First-principles data

PdCuBr6 (palladium copper bromide) in C2/m, 2D sheet, layer count 1 | PBEsol+DMFT | largest persistent d-electron local moment in the paramagnet 0.034 μ_B | maximum short-time (τ = 0) d-shell moment 1.000 μ_B | mass enhancement m*/m 1.004
Cd6Se5Te in Pmm2, O_i^{×} defect, 24-atom cell, μi = μi(pure element) | hybrid DFT (HSE06) (remark: doubtful: it includes the strain energy of another functional's geometry) | ΔEf 0.24 eV
Sn2SSe2Te in Imm2 | DFT (r2SCAN) | cell volume per atom 28.1 Å^3/atom
In2B3N5 in Cm, Va_N^{×} defect (site 5 of 5), supercell size: 30 atoms | OFR2 | M_tot per cell 0.999 μ_B | maximum spin magnetic moment on a single atom 0.288 μ_B
CrCu8 intermetallic in I4/mmm, (001) surface plane, slab thickness = 7.3 Å | HSEsol (remark: doubtful: it includes the strain energy of another functional's geometry) | E_surf 1.59 J/m2
CaFe2Si2 (calcium iron silicide) in I4/mmm | DFT (r2SCAN) | mean density of states in a window of roughly ±0.4 eV centred on EF 0.508 states/eV per atom | spin polarization near EF 13.32 % | maximum spin magnetic moment on a single atom 2.261 μ_B
Rb2CrCl4 in I4/mmm, (100) surface, 12.4 Å film | HSE12s | maximum spin magnetic moment on a single atom 3.671 μ_B
Sc2Au3Ag intermetallic, (110)-oriented film, around 12 angstroms thick, outermost silver swapped out for copper | hybrid DFT (HSE06) | mean density of states in a window of roughly ±0.2 eV centred on EF 0.449 states/eV per atom
CoFe in P4mm, Al substituting for Co (site 3 of 4), 1 in 16 | DFT (r2SCAN) | mean density of states in a window of roughly ±0.4 eV centred on EF 0.506 states/eV per atom | spin polarization near EF -48.41 % | M_tot per cell 71.97 μ_B | maximum spin magnetic moment on a single atom 2.877 μ_B
KCuH2 in I-42d | DFT (PBEsol) | C33 45.66 GPa | C44 15.07 GPa | Poisson's ratio (Voigt–Reuss–Hill average) 0.299 | longitudinal wave velocity of the polycrystalline aggregate 4.142 km/s | transverse sound velocity vt of the polycrystalline aggregate 2.219 km/s | Debye temperature from elastic constants 313.0 K
In4Ga2Te3Se3 in P3m1, P_Te defect (site 3 of 3), substitution level 1/9 | MACE-MPA-0+D3(BJ) (machine-learned potential) | substitutional energy 0.88 eV
Hf2InC (hafnium indium carbide) in R3m, (11-20) surface plane, slab thickness = 6.6 Å | hybrid DFT (HSE06) | mean density of states in a window of roughly ±0.2 eV centred on EF 0.595 states/eV per atom
La2Zr2BiSb in Fmm2 | PET-OMat-S (machine-learned potential) | bulk modulus K 66 GPa
BaAgF5 (barium silver fluoride) in P-1, (010) surface plane, slab thickness = 13.5 Å | r²SCAN+D3(BJ)-ATM | calculated band-gap energy 1.69 eV
AgTaS3 (silver tantalum sulfide) in Cmcm | DFT (PBEsol) | cell volume per atom 17.9 Å^3/atom; vs lab value: volume = 18.39 Å³/atom (diffraction)
NiAsS in Pca21, (010) surface, 16.8 Å film | hybrid DFT (HSE06) | vacuum work function 5.11 eV
Sc2Ga2AlN5 (scandium gallium aluminum nitride) in C2/m, S_N defect (next to 4 Ga and 2 Sc), substitution level 1/15 | DFT (r2SCAN) | lattice parameter a 10.21 Å | cell length b 3.052 Å | c-axis lattice parameter 7.686 Å | mean dopant-site bond length (CN = 6) 2.426 Å | per-atom volume change ΔV/V0 8.180 %
PbAl2TiO6 in C2/c, (001) surface, 8.3 Å film | hybrid DFT (HSE06) | calculated Eg (direct) 3.596 eV
HgSiO3 in R-3c | DFT (PBEsol) | bulk modulus K 237 GPa
TiSnS3Se in Pm, sheet, 2 layers | HSE06+D3 (remark: doubtful) | VBM depth below vacuum 6.48 eV
DyAgCu4 in F-43m, In substituting for Ag, 1 in 4 | DFT (PBEsol) (remark: doubtful: the cells may be in different spin or electronic states, so their differences needn't come from the stated change) | substitutional energy -0.83 eV
CoNi2Cu5 intermetallic in R3m, (11-20) surface plane, slab thickness = 5.0 Å | DFT (PBEsol) | mean density of states in a window of roughly ±0.2 eV centred on EF 0.880 states/eV per atom | spin polarization near EF -50.58 % | maximum spin magnetic moment on a single atom 1.872 μ_B
PtSi2 (platinum silicide) in Pnnm | MACE-MPA-0 (machine-learned potential) | cell volume per atom 16.4 Å^3/atom
Fe2PtNi in I-4m2, (100) surface, 3.7 Å film | PET-OMat-S (machine-learned potential) | E_surf 2.16 J/m2
TaNb2N3 (tantalum niobium nitride) in Imm2, O_N defect (site 4 of 4), substitution level 1/12 | DFT (PBEsol) | substitutional energy -0.78 eV
MgAl2S4 (magnesium aluminum sulfide) in I-42m | AM05 | electron effective mass m* 0.43 m_0
PtCu2Zn3 intermetallic in P-3m1, Mg_Zn defect (next to 7 Cu, 1 Pt and 6 Zn), substitution level 1/18 | MS0 (remark: doubtful) | mean density of states in a window of roughly ±0.4 eV centred on EF 0.286 states/eV per atom
Zr2BTe in P6_3/mmc | DFT (PBEsol) | calculated band-gap energy 0.00 eV
Ni6Au2Sn4BiSb in P1 | GAM | mean density of states in a window of roughly ±0.4 eV centred on EF 0.490 states/eV per atom
MnN4H8Cl2 in C2/m, neutral Mn-on-Cl antisite, 30-atom cell | DFT (PBEsol) | M_tot per cell 14 μ_B | maximum spin magnetic moment on a single atom 4.279 μ_B
Cr4VTe8 (chromium vanadium telluride) in P-3m1, Bi_Te defect (3-fold site), substitution level 1/16 | DFT (LDA) (remark: doubtful: it includes the strain energy of another functional's geometry) | substitutional energy 1.26 eV
Fe6CoGe in P4/mmm, Ga substituting for Co, 1 in 4 | DFT (PBEsol) | mean density of states in a window of roughly ±0.4 eV centred on EF 0.885 states/eV per atom | spin polarization near EF -18.29 % | M_tot per cell 55.24 μ_B | maximum spin magnetic moment on a single atom 2.418 μ_B